* B19 AuTi, (110)-oriented surface, 4.9 Å film: r2SCAN meta-GGA (remark: doubtful) work function 4.54 eV
* AgAu in R-3m, (11-20)-oriented surface, 5.8 Å film: DFT (PBE) work function 4.46 eV
* Ga5Mo2 in P4/mbm, (100)-oriented surface, 13.7 Å film: DFT (PBEsol) work function 4.57 eV
* PtSn3Te8 in P-3m1, (10-10)-oriented surface, 11.1 Å film: r2SCAN meta-GGA work function 5.04 eV
* ordered In0.5Al0.5N in Pmn21, (010)-oriented surface, 5.9 Å film: DFT-LDA work function 5.10 eV
* GeNiPt in Pmmn, (010)-oriented surface, 11.0 Å film: DFT (PBE) work function 4.90 eV
* ordered Zr0.5Ti0.5Si in Pmc21, (010)-oriented surface, 5.1 Å film: DFT (PBEsol) work function 3.98 eV
* MoTi in Cmmm, (010)-oriented surface, 6.9 Å film: DFT-LDA work function 5.13 eV
* Li2Sn5 in P4/mbm, (100) surface, 5.1 Å film: PBE+D3(BJ) work function 3.71 eV
* PSb8Te11, sheet: DFT (PBE) (remark: doubtful) work function 4.99 eV
* Si2CGe in P3m1, (11-20) surface, 5.2 Å film: DFT (PBEsol) work function 4.55 eV
* Co2Ni3 in Immm, (001) surface, 18.4 Å film: DFT (PBEsol) work function 4.49 eV
* TiSnSe4 in P2/m, sheet, 2 layers: r2SCAN meta-GGA work function 5.89 eV
* fluorite-type PtAl2 in Fm-3m, (111) surface, 10.2 Å film: DFT (PBEsol) work function 4.26 eV
* Ga2Li3 in R-3m, (0001)-oriented surface, 18.4 Å film: r2SCAN meta-GGA work function 4.33 eV
* bcc Fe in Im-3m, (110)-oriented surface, 10.0 Å film: MS2 work function 4.85 eV [observed: work function = 5 eV (single crystal, (110) face)]
* TiPdSi2 in Pmn21, (100) surface, 7.8 Å film: DFT (PBE) work function 4.29 eV
* CuLi2O2 in Immm, (010)-oriented surface, 7.4 Å film: DFT (PBE) work function 3.04 eV
* MoReS8W2, neutral missing S atom (next to 1 Mo, 1 Re and 1 W) in a sheet, 36-atom cell: DFT (PBEsol) work function 4.26 eV
* TaAl in R-3m, (10-10) surface, 5.9 Å film: DFT (PBE) work function 4.11 eV
* C40 CrSi2, (0001)-oriented surface, 6.4 Å film: DFT (PBEsol) (remark: doubtful) work function 4.34 eV [observed: CrSi2 (P6222): work function = 3.78 eV]
* ordered Ca0.25Sr0.75 in Pm-3m, (111)-oriented surface, 6.8 Å film: DFT (PBE) work function 2.58 eV
* body-centered cubic Ta, (110)-oriented surface, 9.3 Å film: DFT (PBE) work function 4.97 eV [observed: work function = 4.8 eV (bcc, single crystal, (110) face, thermionic emission)]
* CoAl in P63/mmc, (10-10) surface, 9.3 Å film: DFT (PBEsol) (remark: doubtful: the cells may differ in a second way, such as a distortion that only some of them made, so their differences needn't come from the stated change) work function 4.25 eV
* marcasite-type RuAs2 in Pnnm, (100) surface, 13.6 Å film: HSE06 hybrid DFT (remark: doubtful: the step to a band edge, which was taken from another method's bands, may not hold here) work function 4.91 eV
* rock-salt InSe in Fm-3m, (110) surface, 10.5 Å film: DFT (PBE) work function 4.34 eV [observed: InSe (R3m): work function = 4.5 eV ((001) face, XPS secondary-electron cutoff)]
* B2FeNi in Amm2, (010)-oriented surface, 8.4 Å film: DFT (PBE) (remark: doubtful) work function 4.73 eV
* Ni2RuSi6 in P-3m1, (10-10)-oriented surface, 13.3 Å film: DFT (PBEsol) work function 4.83 eV
* B2CoFeNi2 in Fmm2, (110)-oriented surface, 7.2 Å film: DFT (PBEsol) work function 4.71 eV
* delta-TiH2 in Fm-3m, (110) surface, 10.8 Å film: RPBE work function 2.54 eV
* NbPdY in I4mm, (110)-oriented surface, 4.6 Å film: DFT (PBEsol) work function 3.08 eV
* Ca2CdPd in Amm2, (010)-oriented surface, 4.2 Å film: revPBE work function 2.76 eV